First-principles data

1. ScAlO3 perovskite (Pnma): GGA-PBE a-axis lattice constant 5.264 Å, lattice parameter b 7.299 Å, c-axis lattice parameter 4.974 Å, crystallographic density D_x 4.169 g/cm^3, mean nearest-neighbor separation 1.942 Å, minimum distance between any two atoms 1.899 Å; vs expt.: a = 5.232, b = 7.205, c = 4.937 Å (283 K, diffraction, on the paper's own axes), density = 4.28 g/cm³ (perovskite)